Simulation summary

DFT (PBEsol) gives the (010) surface of GeSi2N4 (P21/m) (5.9 Å film) an E_vac − E_CBM of 4.64 eV.

optB88-vdW gives a (11-20) slab of Cd2SeTe (R3m, rhombohedral) (slab thickness = 6.8 Å) an E_vac − E_CBM of 4.04 eV.

DFT (PBEsol) predicts that the (11-20) surface of hexagonal-diamond Ge (P63/mmc) (8.0 Å film, hydrogen-capped) has an E_vac − E_CBM of 3.26 eV.

DFT (PBEsol) gives a sheet of Mo4Te5Se3 (remark: doubtful) an E_vac − E_CBM of 3.92 eV.

AM05 predicts that a (11-20) slab of AlCu2ScO4 (P-3m1, trigonal) (slab thickness = 4.5 Å) has an E_vac − E_CBM of 2.62 eV.

DFT (r2SCAN) gives a (110) thin film of cadmium germanium arsenide (CdGeAs2) (thickness ≈ 8 Å, indices referred to the ordered cell, Bi substituted for the outermost As) an E_vac − E_CBM of 4.05 eV.

PBE+D3(BJ) gives a two-dimensional crystal of indium monoselenide (InSe) an E_vac − E_CBM of 4.28 eV.

PBE+D3(BJ) gives a sheet of MoSSe (Cm) (2 layers) (remark: doubtful) an E_vac − E_CBM of 4.04 eV.

hybrid DFT (HSE06) predicts that a (100) slab of GaSc3N4 (I4/mmm, tetragonal) (slab thickness = 4.5 Å) has an E_vac − E_CBM of 1.86 eV.

TPSS predicts that a (010) thin film of SnBaS2 (~12 Å thick, outermost Ba replaced by Pb) has an E_vac − E_CBM of 3.01 eV.

As measured, CaTe (Fm-3m) has an electron affinity of 3.53 eV (temperature dependence of conductivity and thermionic emission). WC gives a (001) slab of rock-salt calcium telluride (slab thickness = 9.4 Å) an E_vac − E_CBM of 2.64 eV.

r2SCAN+D3(BJ) predicts that a (010) slab of BiZn (Pbca, orthorhombic) (slab thickness = 7.9 Å) has an E_vac − E_CBM of 4.13 eV.